First-principles data

With DFT (PBEsol), we obtain for double perovskite Ba2MgWO6 a theoretical bandgap of 2.92 eV.
With rVV10, we obtain for ZrGeTe4 (space group Cmc21, No. 36) a formation energy of -0.47 eV/atom.
Calculations on NaInSe2 (space group R-3m, No. 166) with DFT-LDA yield a formation energy of -0.81 eV/atom.
Calculations on BaMnF4 (space group Cmc21, No. 36) with LAK yield a formation energy of -3.70 eV/atom.
Calculations on Fe4O5 (space group Cmcm, No. 63) with r2SCAN+U yield a C33 of 293 GPa, a C44 of 66.4 GPa and a C66 of 79.9 GPa.
Calculations on LiAlSi2O6 (space group C2/c) with PBE+D3 yield a bulk elastic modulus of 139 GPa. In experiments on it, the bulk modulus is 145 GPa (resonant ultrasound spectroscopy).
With HSE06 hybrid DFT, we obtain for inverse spinel NiFe2O4 (space group Imma, No. 74) (remark: without LO-TO splitting) an ω_max(Γ) of 716 cm^-1. As measured, NiFe2O4 (spinel, Fd-3m) has a highest zone-centre phonon of 700 cm⁻¹ (powder, Raman).
Calculations on CdCl2 (space group R-3m, No. 166) with DFT (PBEsol) yield a V/N of 26.3 Å^3/atom. Experiment gives it a volume of 24.94 Å³/atom (diffraction).
Calculations on rock salt RbCl with r2SCAN+D3 yield a C33 of 44.8 GPa, a C44 of 4.5 GPa and a C66 of 4.5 GPa. When RbCl (Fm-3m) is measured, the C44 is 4.7 GPa (rock salt, single crystal).
With revPBE, we obtain for InTe-II a V/N of 32.0 Å^3/atom. When InTe (Fm-3m) is measured, the volume is 29.22 Å³/atom (diffraction).
With MS2, we obtain for B2 RhAl (space group Pm-3m) a formation energy of -1.12 eV/atom. In the lab, it shows a formation enthalpy of -212.7 kJ/mol (powder, direct synthesis calorimetry).
With optB88-vdW, we obtain for nickelphosphide (Ni3P) a spin contribution to the Ni magnetic moment of 0.00 μB.